Computed values

Task: estimate the SevenNet-0 (machine-learned potential) result for RuFeAl₂ (space group P4/mmm).
Answer: isotropic shear modulus μ (Hill approximation) 69.97 GPa, VRH-averaged elastic modulus E 180.8 GPa, elastic stiffness coefficient c11 185.0 GPa, elastic stiffness coefficient c12 116.2 GPa, elastic stiffness coefficient c13 121.6 GPa and elastic stiffness coefficient c33 219.9 GPa

Task: estimate the SevenNet-0 (machine-learned potential) result for BaSr₂Hf₃O₉ (space group P3̄m1).
Answer: isotropic shear modulus μ (Hill approximation) 94.31 GPa, VRH-averaged elastic modulus E 237.8 GPa, elastic stiffness coefficient c11 288.7 GPa, elastic stiffness coefficient c12 100.4 GPa, elastic stiffness coefficient c13 108.9 GPa and elastic stiffness coefficient c33 275.6 GPa

Q: What does PET-OMat-S (machine-learned potential) give for MnFe₂Pd₂Ni₇ (space group P4mm)?
A: The isotropic shear modulus μ (Hill approximation) is 85.45 GPa, the VRH-averaged elastic modulus E is 218.5 GPa, the elastic stiffness coefficient c11 is 236.9 GPa, the elastic stiffness coefficient c12 is 125.0 GPa, the elastic stiffness coefficient c13 is 132.0 GPa and the elastic stiffness coefficient c33 is 228.1 GPa.

Task: estimate the PBEsol result for ordered Ga₀.₂₅In₀.₇₅Sb (space group Amm2).
Answer: isotropic shear modulus μ (Hill approximation) 21.49 GPa, VRH-averaged elastic modulus E 55.49 GPa, Poisson's ratio (Voigt–Reuss–Hill average) 0.291, empirical Vickers hardness estimate 3.244 GPa, longitudinal acoustic velocity (polycrystalline average) 3.594 km s⁻¹ and transverse sound velocity vt of the polycrystalline aggregate 1.950 km s⁻¹

Q: What does EAM (force field) give for Fe₈Co₇Pt (space group P4/mmm)?
A: The isotropic shear modulus μ (Hill approximation) is 71.75 GPa, the VRH-averaged elastic modulus E is 192.0 GPa, the elastic stiffness coefficient c11 is 240.0 GPa, the elastic stiffness coefficient c12 is 181.7 GPa, the elastic stiffness coefficient c13 is 176.8 GPa and the elastic stiffness coefficient c33 is 229.7 GPa.

Task: estimate the SevenNet-l3i5 (machine-learned potential) result for Mn₆RuPtC₂ (space group P4/mmm).
Answer: isotropic shear modulus μ (Hill approximation) 49.54 GPa, VRH-averaged elastic modulus E 136.1 GPa, elastic stiffness coefficient c11 255.5 GPa, elastic stiffness coefficient c12 137.3 GPa, elastic stiffness coefficient c13 143.9 GPa and elastic stiffness coefficient c33 247.9 GPa

Task: estimate the PET-OMat-S (machine-learned potential) result for Ta₂Ga₃ (space group P4/m).
Answer: isotropic shear modulus μ (Hill approximation) 60.22 GPa, VRH-averaged elastic modulus E 157.4 GPa, elastic stiffness coefficient c11 216.2 GPa, elastic stiffness coefficient c12 96.95 GPa, elastic stiffness coefficient c13 94.03 GPa and elastic stiffness coefficient c33 220.2 GPa

Q: What does PBEsol give for cubic perovskite CsMnF₃?
A: The isotropic shear modulus μ (Hill approximation) is 31.75 GPa, the VRH-averaged elastic modulus E is 82.72 GPa, the largest local magnetic moment (spin contribution) is 4.498 μB, the Poisson's ratio (Voigt–Reuss–Hill average) is 0.303, the longitudinal acoustic velocity (polycrystalline average) is 4.665 km s⁻¹ and the transverse sound velocity vt of the polycrystalline aggregate is 2.482 km s⁻¹.
As measured, it has an ordered moment of 4.77 μB (for Mn, 10 K, neutron powder diffraction).